First-principles data

Task: estimate the LMBJ result for potassium tungstate [No. 227] (remark: doubtful).
Answer: electron effective mass m* 4.91 m_0

Task: estimate the PBE0 result for Cd4SSeTe2 [P-42m].
Answer: calculated energy band gap 1.85 eV

Task: estimate the rVV10 result for MnPb$_2$I$_6$ [No. 162].
Answer: G$_{VRH}$ 7.42 GPa, E$_{VRH}$ 19.51 GPa, elastic stiffness c11 34.34 GPa, elastic stiffness c12 12.89 GPa, elastic stiffness c13 10.94 GPa and elastic stiffness c33 23.47 GPa

Task: estimate the GGA-PBEsol result for TaNbTi [Imma].
Answer: Debye temperature (elastic) 260.1 K
Experiment gives TaNbTi (alloy, Im-3m) a Debye temperature of 222 K (calorimetric, T³ term of normal-state heat capacity).

Q: What does HLE16 give for AlGaBaS$_4$ [No. 125]?
A: The electron effective mass m* is 0.49 m_0.

Q: What does MACE-MPA-0+D3(BJ) (machine-learned potential) give for Ga$_2$Se$_5$ [No. 12]?
A: The K$_0$ is 22 GPa.

Q: What does AM05 give for awaruite (FeNi$_3$)?
A: The density of states within about 0.4 eV of the Fermi energy is 0.910 states/eV per atom, the spin polarization near E$_F$ is -61.03 % and the highest spin magnetic moment among all atomic sites is 2.855 μ_B.
In experiments on it, the ordered moment is 2.75 μB (for Fe, neutron diffraction).

Task: estimate the GGA-PBEsol result for Al$_5$Rh$_3$Pt$_2$ [No. 123].
Answer: cell volume per atom 13.6 A^3/atom

Task: estimate the MACE-MPA-0 (machine-learned potential) result for Al2Ga2GeSb2Te [C2].
Answer: polycrystalline shear wave velocity 2.266 km s⁻¹ and Debye temperature (elastic) 246.2 K

Task: estimate the HSE result for CuLuO$_2$ [No. 194] (under biaxial strain of -1% in the (10$\bar{1}$0) plane).
Answer: calculated lowest direct band-gap energy E$_{dir}$ 4.088 eV

Task: estimate the PET-OMat-S (machine-learned potential) result for PbAu [No. 11].
Answer: G$_{VRH}$ 13.50 GPa, E$_{VRH}$ 37.70 GPa, Poisson's ratio (Voigt–Reuss–Hill average) 0.396, longitudinal sound speed in the polycrystalline material 2.418 km s⁻¹, polycrystalline shear wave velocity 1.004 km s⁻¹ and Debye temperature (elastic) 115.6 K

Q: What does GGA-PBEsol give for ScAsS$_3$Se [No. 1]?
A: The hole effective mass (harmonic mean over directions) is 1.161 m_0, the G$_{VRH}$ is 15.65 GPa, the E$_{VRH}$ is 39.20 GPa, the Poisson's ratio (Voigt–Reuss–Hill average) is 0.252 and the longitudinal sound speed in the polycrystalline material is 3.702 km s⁻¹.

Task: estimate the r²SCAN result for SnNi$_2$Pd [No. 123].
Answer: c-axis resistivity–mean free path product 27.09 10⁻¹⁶ Ω m²

Task: estimate the r²SCAN result for NiRhAl2 [Fm-3m].
Answer: calculated energy band gap 0.00 eV

Q: What does r²SCAN give for InZnSc$_2$ [No. 225]?
A: The lowest zone-center optical phonon frequency (negative if imaginary) is 127.6 cm⁻¹.

Task: estimate the GGA-PBEsol result for Sc3Cu2Zn [P4/mmm] (-0.5% uniaxial strain along [110]).
Answer: cell volume per atom 17.0 A^3/atom